First-principles data

MgCd2ZnO4 (space group Amm2), -3.6% biaxial strain in the (001) plane, other dimensions held; PBEsol; strain energy per atom: 30.63 meV/atom; ⟨σ_∥⟩ (tension positive): -10.06 GPa
Fe₃Co₄Pt (space group Cmmm, No. 65), -2.4% uniaxial strain along [001]; EAM (force field) (remark: doubtful: it relaxed to a cell whose proportions differ from the given one's by over 8%); mean atomic volume: 11 A^3/atom
TaW₂MoS₈ (space group P3m1, No. 156), -1.5% uniaxial strain along [1-100]; GFN1-xTB (tight binding) (remark: doubtful: it relaxed to a cell whose proportions differ from the given one's by over 8%); average DOS within approximately ±0.4 eV of the Fermi level: 0.243 states/eV per atom; strain energy per atom: 2.011 meV/atom; σ (uniaxial, tension positive): -2.580 GPa
B1 indium nitride, -1.6% uniaxial strain along [001]; PBE; minimum optical phonon frequency ω_min at the Γ point (imaginary modes negative): 227.7 cm⁻¹
Cs2PtGe2 (space group P-3m1); PET-OMAD-S (machine-learned potential); minimum optical phonon frequency ω_min at the Γ point (imaginary modes negative): -25.39 cm⁻¹
MgCdS2 (space group R-3m); GLLB-SC (remark: doubtful); orientationally averaged effective hole mass (harmonic average): 0.852 m_e
HgZnSSe (space group Pmm2); r2SCAN; minimum optical phonon frequency ω_min at the Γ point (imaginary modes negative): 34.80 cm⁻¹
La₄LuSc₃O₁₂ (space group P1̄, No. 2), +1% uniaxial strain along [001]; r2SCAN; electron effective mass: 1.46 m_e
rutile TiO2 (space group P42/mnm); r2SCAN; calculated band gap: 2.2 eV; vs experiment: band gap = 3.02 eV (rutile, indirect)
HfSSe (space group P3m1), +1.5% uniaxial strain along [1-100]; rev-vdW-DF2; calculated minimum direct band gap: 1.492 eV
KSbO₂ (space group R3̄m, No. 166); RPBE; E_form: -1.1 eV/atom
SiO2 (space group Ima2), +0.75% biaxial strain in the (100) plane; PBE; electron effective mass: 2.11 m_e; vs experiment: SiO2 (amorphous): electron mass = 0.5 m_e (film, tunnelling effective mass, thermally grown thin oxide, Fowler-Nordheim tunnelling)
ordered In₀.₅Ga₀.₅As (space group Cm, No. 8), Cm order with 44% unlike pairs; PW91 (remark: doubtful: it includes the strain energy of another functional's geometry); relative energy vs. the Cm ordering with 61% heteroatomic pairs: 9.332 meV/atom
β′-MgAg, at 4 GPa; PBEsol; average DOS within approximately ±0.2 eV of the Fermi level: 0.277 states/eV per atom; Fermi velocity averaged over the Fermi surface: 12.97 10⁵ m/s; melting temperature T_m: 1342 K; vs experiment: MgAg (Pm-3m) at ambient pressure: melting point = 820 °C, or 1093 K
rock-salt magnesium telluride; CHGNet 0.3.0+D3(BJ) (machine-learned potential); mean atomic volume: 25 A^3/atom; vs experiment: MgTe (P63mc): volume = 32.42 Å³/atom (diffraction)
ordered Hf₀.₂₅Zr₀.₅Ti₀.₂₅O₂ (space group P4̄m2, No. 115), at 8 GPa; PBEsol; mean atomic volume: 10 A^3/atom